perovskite-type Rh₃LuB by r²SCAN+rVV10 -> volume 14.1 Å³/atom; vs expt.: volume 13.99 Å³/atom (diffraction)
MgBaTe₂O₇ (space group Ama2) by HSE -> theoretical band gap 3.91 eV
AlGeO₃ (space group P3̄1m) by G0W0 from r²SCAN -> theoretical band gap by G0W0 6.34 eV
K₂As (space group R3̄m) by r²SCAN+rVV10 -> shear modulus 10 GPa, Young's modulus 27 GPa
L21 GaFeCo₂(110) slab, slab: large by the study of adsorption in BEEF-vdW (on RPBE's structures) -> spread of the adsorption energy of N over BEEF-vdW's ensemble 0.29 eV, spread of the adsorption energy of O over BEEF-vdW's ensemble 0.20 eV, spread of the adsorption energy of N less that of O over BEEF-vdW's ensemble 0.24 eV
ilmenite-type zinc metatitanate (space group R3̄), O self-interstitial (Oᵢ) by r²SCAN, against HSE06's band edges -> defect's donor level, below the conduction-band bottom 3.66 eV, defect's acceptor level, above the valence-band top 2.65 eV, defect's deepest level, from the nearer band edge 2.12 eV
BaMnF5 (space group P212121) by r²SCAN+rVV10 -> shear modulus 24 GPa, Young's modulus 62 GPa
TaCsSBr₄ (space group C2) by HSE06+D3 -> net magnetic moment 0.00 μB/atom